First-principles data

[MS0] PdNi2CoIn2 (Cmmm, no. 65), on the lattice of PdNi2AgIn2: net magnetization = 0.52 μB per atom
[PBEsol] Ti2Au4Cd3 (P-3m1, no. 164): B0 = 130 GPa
[MACE-MPA-0 (machine-learned potential)] ZrCo5 (P6/mmm, no. 191): B0 = 185 GPa
[PBEsol] SbVO4 (I41/a, no. 88): cell volume per atom = 11.8 A^3/atom
[WC] TiWAl6 (C2/m, no. 12): N(E) within ~0.2 eV of EF = 0.237 states/eV per atom
[evGW@r²SCAN] K3Ca2F7 (I4/mmm): energy at which optical absorption first reaches 10 per micrometre = 11.94 eV, reflectance at 589 nm = 1.981 %, refractive index at a wavelength of 589 nm = 1.328, imaginary refractive index (589 nm) = 0.000, refractive index at a wavelength of 193 nm = 1.361, imaginary refractive index (193 nm) = 0.000
[BEEF-vdW] Cu2HgGeSeS2Te (Cm): cell volume per atom = 24.3 A^3/atom
[PBEsol] Ti2W5 (Fmmm, no. 69): N(E) within ~0.2 eV of EF = 0.889 states/eV per atom
[r2SCAN] ordered K2Cd0.5Zn0.5Sn (C2/m, no. 12), C2/m order with 100% unlike pairs: unit-cell parameter a = 8.433 Å, lattice parameter b = 10.88 Å, lattice parameter c = 6.388 Å, ρ = 3.240 g/cm³, average nearest-neighbor distance = 3.172 Å
[HSE06] AgAlSe2 (P-4m2, no. 115), +3% biaxial strain in the (001) plane, other dimensions held: energy at which optical absorption first reaches 10 per micrometre = 3.526 eV, reflectance at 589 nm = 17.87 %, refractive index at a wavelength of 589 nm = 2.459, imaginary refractive index (589 nm) = 0.109, refractive index at a wavelength of 193 nm = 2.286, imaginary refractive index (193 nm) = 1.491; vs measured: unstrained AgAlSe2 (chalcopyrite, I-42d): refractive index = 2.47
[B3PW91] NaHgF3 (R3c, no. 161): computed band gap = 3.53 eV
[r²SCAN+rVV10] Ti3RhCo4Ir4 (P2/m, no. 10): N(E) within ~0.4 eV of EF = 0.706 states/eV per atom, degree of spin polarisation around EF = -34.21 %, largest local spin magnetic moment μ_spin = 1.839 μ_B
[HSE06] KYO2 (P63/mmc, no. 194), at 10 GPa: cell volume per atom = 14.6 A^3/atom
[HSE06] MoSnO2 (P3m1, no. 156): N(E) within ~0.2 eV of EF = 0.288 states/eV per atom, mean Fermi speed = 7.305 10⁵ m/s
[rev-vdW-DF2] V2NbB4 (Immm, no. 71): N(E) within ~0.2 eV of EF = 0.400 states/eV per atom
[HISS] WPd4 (I4/m), on the lattice of WNi4: N(E) within ~0.2 eV of EF = 0.457 states/eV per atom
[PBEsol+DMFT] TaMnNiRh (I-4m2, no. 119): largest paramagnetic-state d-shell local moment at long times = 2.560 μ_B, largest instantaneous d-shell moment m_inst = 2.986 μ_B
[PBEsol] B5PAs2Sb2 (I-4m2, no. 119): E_form = 0.14 eV atom⁻¹
[OFR2] ordered CdPbS0.5SeTe0.5 (Amm2, no. 38) (remark: doubtful): directionally averaged hole effective mass (harmonic mean) = 0.675 m0
[GW (G₀W₀@PBEsol)] Y3GaAl3P7 (R3m, no. 160): computed band gap = 1.92 eV
[PET-OMAD-S (machine-learned potential)] K2InYI6 (R3, no. 146): arithmetic mean of the Voigt and Reuss shear moduli = 3.68 GPa, polycrystalline Young's modulus (Hill) = 10.01 GPa, elastic modulus C11 = 19.67 GPa, elastic modulus C12 = 11.66 GPa, elastic modulus C13 = 10.15 GPa, elastic modulus C33 = 11.64 GPa
[PBEsol] Mn2VGa3 (P4/mmm): net magnetization = 0.00 μB per atom
[HSE06] ZrAgGa (P63/mmc): B0 = 114 GPa
[HISS] Cr2TaNbC4 (Imma), Imma order with 62% unlike pairs (remark: not the ground state): net magnetization = 0.67 μB per atom
[PBEsol] CaTiF6 (Fm-3m, no. 225), -1% biaxial strain in the (001) plane: cell volume per atom = 17.1 A^3/atom; vs measured: unstrained CaTiF6 (R-3m): volume = 16.99 Å³/atom (diffraction)
[LDA] SnS (P63/mmc, no. 194): cell volume per atom = 23.0 A^3/atom; vs measured: SnS (Pnma): volume = 24.31 Å³/atom (diffraction)
[LDA] AlP5N5As (P-6m2) (remark: doubtful: it includes the strain energy of another functional's geometry): E_form = 0.81 eV atom⁻¹
[PBEsol] Ca2Li4Zn3Ga (P-4m2, no. 115), on the lattice of Ca2Au4Zn3Ga (remark: doubtful): N(E) within ~0.2 eV of EF = 0.525 states/eV per atom
[mBEEF] W2Pt2AlCu (P21/m), -3% biaxial strain in the (001) plane: N(E) within ~0.4 eV of EF = 0.445 states/eV per atom
[r²SCAN+rVV10+SOC] Ni3Ga (I4/mmm), -1.5% uniaxial strain along [110]: mean Fermi speed = 1.841 10⁵ m/s
[LAK] CrCo (Pnma): N(E) within ~0.2 eV of EF = 1.132 states/eV per atom
[HSE06+BSE] SNF3 (Pnma, no. 62): binding energy of the first direct exciton = 3.377 eV, E_opt (first bright exciton) = 2.699 eV, refractive index n at 589 nm with electron-hole interaction = 1.652